{"formula": "BaCaOSe", "sg": "P4/mmm, tetragonal", "case": "at 4.5 GPa", "xc": "DFT (PBE)", "V/N [Å3/atom]": 24}
{"formula": "SnSiC2", "sg": "P63mc, hexagonal", "case": "-2.4% (0001) biaxial strain", "xc": "DFT (r2SCAN)", "V/N [Å3/atom]": 13}
{"formula": "NbTaSi2", "sg": "Pmm2, orthorhombic", "xc": "DFT (PBEsol)", "V/N [Å3/atom]": 16}
{"formula": "PbSe", "sg": "Cmcm, orthorhombic", "xc": "DFT (LDA)", "V/N [Å3/atom]": 27, "experiment": "PbSe (Fm-3m): volume = 28.67 Å³/atom (298 K, diffraction)"}
{"formula": "Ca2WMoO8", "sg": "C2, monoclinic", "xc": "DFT (PBE)", "V/N [Å3/atom]": 14}
{"formula": "In2AlAs2Sb", "sg": "P3m1, trigonal", "xc": "DFT (r2SCAN)", "V/N [Å3/atom]": 29}
{"formula": "Pt7Cu3", "sg": "C2, monoclinic", "xc": "DFT (PBE)", "V/N [Å3/atom]": 15}
{"formula": "AsAlN2", "sg": "P3m1, trigonal", "xc": "DFT (LDA)", "V/N [Å3/atom]": 13}
{"formula": "Al3As2Sb", "sg": "P3m1, trigonal", "case": "+1.5% uniaxial strain parallel to [1-100]", "xc": "DFT (PBEsol)", "V/N [Å3/atom]": 25}
{"formula": "W3MoO12", "sg": "P4/mmm, tetragonal", "case": "-1% uniaxial strain parallel to [100]", "xc": "DFT (PBEsol)", "V/N [Å3/atom]": 14}
{"formula": "Hg2SeTe", "sg": "R3m, rhombohedral", "xc": "CHGNet 0.3.0 (machine-learned potential)", "V/N [Å3/atom]": 34}
{"formula": "BaSrHf2O6", "sg": "P4/mmm, tetragonal", "case": "-0.5% uniaxial strain parallel to [001]", "xc": "SCAN", "V/N [Å3/atom]": 14}